parascandolaite (KMgF₃) was studied in GGA-PBEsol, where its static εr equals 7.1. When it is measured, the static permittivity is 5.39 (single crystal, infrared reflectivity at room temperature).
WMoSe3Te [Pmn21] was studied in optB88-vdW, where its hole eff. mass (directional harmonic avg.) equals 1.015 m_0.